Within DFT-PBEsol, CrIr3 (space group No. 221) is found to have a net spin moment of 0.3 μB/atom.
Within DFT (r2SCAN), Cs2CrBr6 (space group No. 225) is found to have a net spin moment of 0.3 μB/atom.
PuSb (space group No. 194) was studied in TM, where its net spin moment equals 2.5 μB/atom. As measured, PuSb (Fm-3m) has a saturation moment per atom of 0.34 μB (single crystal, 5 K, SQUID magnetization).
Fe3CoNi8 (space group No. 12) was studied in DFT (LDA), where its net spin moment equals 1.2 μB/atom.
Within DFT (r2SCAN), BaCo3Cu2 (space group No. 191) is found to have a net spin moment of 0.8 μB/atom.
Within DFT (r2SCAN), Fe3Al2 (space group No. 43) (under biaxial strain of -1.6% in the (010) plane) is found to have a net spin moment of 1.4 μB/atom.
Within r2SCAN+rVV10, LiLa2FeO6 (space group R-3) (remark: not the ground state) is found to have a net spin moment of 0.3 μB/atom.
Within DFT-PBEsol, Mn2Pt3Al (space group No. 99) (in the Mn2Au3Al lattice) is found to have a net spin moment of 1.3 μB/atom.
CrAu2 (space group No. 62) was studied in DFT (r2SCAN) (remark: not the ground state), where its net spin moment equals 1.4 μB/atom.
Within DFT (LDA), Na2MnF6 (space group P-31m) (spins alternating (11-20) planes) is found to have a net spin moment of 0.0 μB/atom.
Within DFT-PBEsol, HfV2CrN4 (space group No. 65) (in the TiV2CrN4 lattice) (remark: doubtful) is found to have a net spin moment of 0.0 μB/atom.
Co3NiAl2 (space group No. 8) (under biaxial strain of -0.8% in the (100) plane) was studied in hybrid DFT (HSE06), where its net spin moment equals 1.0 μB/atom.
Fe5CoGa2 (space group No. 55) was studied in GAM, where its net spin moment equals 1.8 μB/atom.
Within DFT (r2SCAN), Fe2Pd5 (space group No. 15) is found to have a net spin moment of 1.2 μB/atom.
Within OFR2, Mn2CoSn (space group No. 216) (15 GPa) (remark: doubtful) is found to have a net spin moment of 0.8 μB/atom. When Mn2CoSn (F-43m) at ambient pressure is measured, the saturation moment per atom is 0.745 μB (polycrystal, 5 K, SQUID).
Rh3Ni (space group R-3m) (on the lattice of Co3Ni) was studied in DFT-PBEsol, where its net spin moment equals 0.1 μB/atom.